r²SCAN run on AlCo₄Nb (F4̄3m, cubic), uniaxial [001] strain of -0.75% finished: density of states within about 0.2 eV of the Fermi energy = 1.167 states/eV per atom, E_strain = 0.465 meV atom⁻¹, applied uniaxial stress (σ > 0 for tension) = -1.683 GPa
r²SCAN run on Ba₂O₃Sr (Immm, orthorhombic) finished: atomic volume = 19.9 Å³/atom
MACE-MPA-0 (machine-learned potential) run on TaW3Ni2 (Fmm2) finished: heat of formation = -0.03 eV atom⁻¹
r²SCAN run on C₃V₄ (C2/m, monoclinic) finished: total EPC strength λ = 0.399, average distance an electron travels between collisions at 300 K = 4.804 nm
PBEsol run on Ag₂CuMg (I4/mmm, tetragonal), +2.4% (110) biaxial strain finished: atomic volume = 16.1 Å³/atom
PBEsol run on Si₂TaTi (Immm, orthorhombic) finished: density of states within about 0.2 eV of the Fermi energy = 0.466 states/eV per atom, average Fermi velocity = 5.682 10⁵ m/s, polycrystalline shear modulus in the Voigt-Reuss-Hill approximation = 79.95 GPa, Young's modulus E in the Hill approximation = 206.7 GPa, orientationally averaged unscreened plasma frequency = 5.630 eV, product of resistivity and electron mean free path, averaged over directions = 10.56 10⁻¹⁶ Ω m²
HSE06 run on CdMg₂SeTe₃Zn (Amm2, orthorhombic) finished: electron band mass = 0.18 m_e
r²SCAN run on AlGaPSb (Pmm2, orthorhombic), +2% (010) biaxial strain (remark: without LO-TO splitting) finished: highest phonon wavenumber at q = 0 (without LO–TO splitting) = 389 1/cm
r²SCAN run on AlCu₂Pd (P4/mmm, tetragonal) finished: elastic stiffness coefficient c13 = 137.8 GPa, elastic stiffness coefficient c33 = 206.5 GPa, elastic stiffness coefficient c44 = 87.11 GPa, Poisson's ratio from the Hill-averaged bulk and shear moduli = 0.345
HSE06 run on Na2H2ClF3 (Pm), +1.5% biaxial strain in the (001) plane finished: calculated electronic band gap = 6.24 eV
PBEsol run on C₄GeHf₂Ti (P3m1, trigonal) finished: polycrystalline shear modulus in the Voigt-Reuss-Hill approximation = 48.66 GPa, Young's modulus E in the Hill approximation = 132.5 GPa, elastic stiffness coefficient c11 = 237.2 GPa, elastic stiffness coefficient c12 = 117.8 GPa, elastic stiffness coefficient c13 = 128.7 GPa
MACE-MPA-0 (machine-learned potential) run on CdSb₂ (I4₁22, tetragonal) finished: polycrystalline shear modulus in the Voigt-Reuss-Hill approximation = 10.69 GPa, Young's modulus E in the Hill approximation = 28.39 GPa, elastic stiffness coefficient c11 = 31.38 GPa, elastic stiffness coefficient c12 = 23.65 GPa, elastic stiffness coefficient c13 = 24.32 GPa, elastic stiffness coefficient c33 = 44.83 GPa
PET-OMat-S (machine-learned potential) run on LaNiCuZn (R3m) finished: elastic stiffness coefficient c44 = 19.36 GPa, Poisson's ratio from the Hill-averaged bulk and shear moduli = 0.336, polycrystalline longitudinal sound velocity = 3.799 km s⁻¹, vt (polycrystal) = 1.886 km s⁻¹, ΘD (elastic) = 236.8 K
r²SCAN run on AlCu₂GaTe₄ (I4̄, tetragonal) finished: calculated electronic band gap = 0.96 eV; vs expt.: AlCu2GaTe4 (alloy, I-42d): band gap = 1.65 eV (film, optical absorption)
HSE06 run on Na2CaSnSTe3 (Cm), +1% biaxial strain in the (100) plane finished: calculated Eg^dir = 1.942 eV
PBEsol run on Ag2Ga2Te3S (C2) finished: hole effective mass (harmonic mean over directions) = 0.127 m_e, polycrystalline shear modulus in the Voigt-Reuss-Hill approximation = 18.46 GPa, Young's modulus E in the Hill approximation = 49.56 GPa, highest phonon frequency at q = 0 for the cell used in the calculation = 307.2 1/cm, ΔH_mix relative to AgGaS₂ (I4̄2d) and AgGaTe₂ (I4̄2d) = 19.36 meV atom⁻¹, Poisson's ratio from the Hill-averaged bulk and shear moduli = 0.343
GW (G0W0 from PBEsol) run on InSn (Pm3̄m, cubic) finished: density of states within about 0.2 eV of the Fermi energy = 0.478 states/eV per atom, average Fermi velocity = 13.89 10⁵ m/s
rev-vdW-DF2 run on zeta′-Au₅Sn, at 5 gigapascals finished: density of states within about 0.2 eV of the Fermi energy = 0.273 states/eV per atom
HSE06 run on PdV₅ (Cmmm, orthorhombic), at 3 gigapascals finished: density of states within about 0.2 eV of the Fermi energy = 0.590 states/eV per atom
PBEsol run on W3MoRu2 (Cmmm) finished: frequency of the lowest Γ-point optical mode (negative values denote imaginary frequencies) = -56.41 1/cm
r²SCAN run on Ir₂YZn (R3m, rhombohedral), with the lattice vectors of YCo₂Zn finished: density of states within about 0.2 eV of the Fermi energy = 0.885 states/eV per atom, average Fermi velocity = 2.759 10⁵ m/s
rVV10 run on Sc2CF2 (R-3m) (remark: without LO-TO splitting) finished: highest phonon wavenumber at q = 0 (without LO–TO splitting) = 651 1/cm
PBEsol+DMFT run on AgO₃V (R3̄c, rhombohedral) finished: long-time d-shell moment in the paramagnet (maximum over sites) = 0.065 μB, max. instantaneous d moment = 1.472 μB, effective mass enhancement = 1.078
PET-MAD-S 1.6 (machine-learned potential) run on SrAu2GaSn (I-4m2) finished: elastic stiffness coefficient c44 = 21.54 GPa, Poisson's ratio from the Hill-averaged bulk and shear moduli = 0.384, polycrystalline longitudinal sound velocity = 3.096 km s⁻¹, vt (polycrystal) = 1.343 km s⁻¹, ΘD (elastic) = 157.5 K